First-principles data

Calculations on Rb2TaNbO6 [Pm] with PBEsol yield a conduction-band effective mass of 0.53 m₀.
Calculations on 2H-SiC [P63mc] (-2% biaxial strain in the (11-20) plane) with GFN1-xTB (tight binding) yield a volume per atom of 11.0 Å^3/atom. Experiment gives unstrained SiC (P63mc) a volume of 10.34 Å³/atom (diffraction).
Calculations on InGa4Al3N8 [#8] (ε_[001] = +3%, uniaxial) with PBE yield a longest Al–X distance (X = first-shell neighbor) of 1.954 Å and an average strain perpendicular to the loading direction of -0.704 %.
Calculations on GeSn6C [#6] with LDA yield a ΔEf of 0.43 eV/atom.
Calculations on Ba2NF [P-3m1] (+4.5% biaxial strain in the (0001) plane, other dimensions held) with PBE yield a conduction-band effective mass of 0.31 m₀.
With PBE, we obtain for lithium bismuthate (LiBiO3) [#15] a conduction-band effective mass of 0.38 m₀.
Calculations on Mg3Cu2O4Cl2 [I4/mmm] with rev-vdW-DF2 yield a DOS near EF (about ±0.4 eV) of 0.150 states/eV per atom.
Calculations on ordered Mg0.375Zn0.625O [#6] (+2% strain along [001], no Poisson relaxation) with PBE yield a directionally averaged hole effective mass (harmonic mean) of 0.775 m₀.
Calculations on W2GeSiO8 [#35] with PBEsol yield a volume per atom of 9.8 Å^3/atom.
Calculations on monoclinic zirconium(IV) oxide with PBEsol yield a volume per atom of 11.6 Å^3/atom. Experiment gives ZrO2 (P21/c) a volume of 11.88 Å³/atom (diffraction).
With PBE0, we obtain for cassiterite (tin(IV) oxide) ((001) in-plane biaxial strain of +1.5%) a computed band gap of 2.95 eV. In experiments on unstrained SnO2 (rutile, P42/mnm), the band gap is 3.5 eV.
Calculations on TiNbAlC [#187] ((0001) in-plane biaxial strain of +1%) with PBEsol yield an εzz (z normal to the (0001) plane) of -0.685 %.